Calculated properties

Formula  Symmetry  Theory  Result  measured
silver bismuth tungsten oxide (AgBiW2O8)  C2/m  GW (G0W0@r2SCAN)  computed band gap 4.24 eV  -
CrSbSe  P213  r2SCAN  site moments (Cr) 3.03 μB; site moments (Sb) -0.15 μB; site moments (Se) -0.08 μB  -
barium zinc vanadium oxide (BaZn2V2O8)  R-3  r2SCAN  shear modulus 40.3 GPa; Young's modulus 103 GPa; Poisson ratio 0.28; density 4.95 g/cm³; hydrostatic bulk modulus 66.0 GPa; universal anisotropy index 1.1  -
C14H14O6  P-1  r2SCAN+rVV10  mean Bader basin volume (C) 8.8 Å³; mean Bader basin volume (H) 5.9 Å³; mean Bader basin volume (O) 15.3 Å³  -
rubidium barium actinium fluoride (Rb2BaAcF8)  I-4m2  r2SCAN  electrons per atom (filled shells, Ac 5f) 0.4; band centre from the Fermi level (filled shells, Ac 5f) -0.88 eV; electrons per atom (filled shells, F 2p) 5.6; band centre from the Fermi level (filled shells, F 2p) -0.80 eV  -
Cu2Pt3O8  C2/m  r2SCAN+U  net magnetic moment 0.00 μB/atom  -
SrCa4Zn  P4/mmm  r2SCAN  volume 38.4 Å³/atom  -
SSe2Ta2  P21/m  HSE06  computed band gap with spin-orbit coupling 0.00 eV  -
Au-Zn compound Au2Zn3  Cmcm  r2SCAN  reflectance (450 nm) 66 %; reflectance (550 nm) 68 %; reflectance (633 nm) 75 %; reflectance (650 nm) 75 %  -
C4H16Cl2N2O10  P21/c  r2SCAN+rVV10  hole mass (at 13° from the normal to the bc plane) 35 m_e; hole mass (along b) 47 m_e  -
La-Zn compound LaZn11  I41/amd  r2SCAN  formation energy -0.27 eV/atom  formation enthalpy = -256.8 kJ/mol (powder, 298 K, solution calorimetry in liquid tin)
thallium tin bromide (Tl2SnBr6)  I4/m  r2SCAN with spin–orbit coupling  valence spin splitting 0.00 meV; valence spin splitting coefficient α 0.00 eV Å; conduction spin splitting 0.00 meV; conduction spin splitting coefficient α 0.00 eV Å  -
silver hafnium bromide (Ag3HfBr8)  C222  r2SCAN+rVV10  net magnetic moment 0.03 μB/atom  -
francium gold sulfide (Fr2Au2S3)  C2/c  r2SCAN+rVV10  field gradient Vzz (Fr) -7.48 ×10²¹ V/m²; field gradient's asymmetry (Fr) 0.90  -
C6H6Cl2N2OPd  P21/c  r2SCAN+rVV10  computed band gap 2.27 eV  -
rubidium molybdenum bromide (Rb3Mo2Br9)  P63/mmc  r2SCAN+U+rVV10  Curie Weiss temperature -251 K  -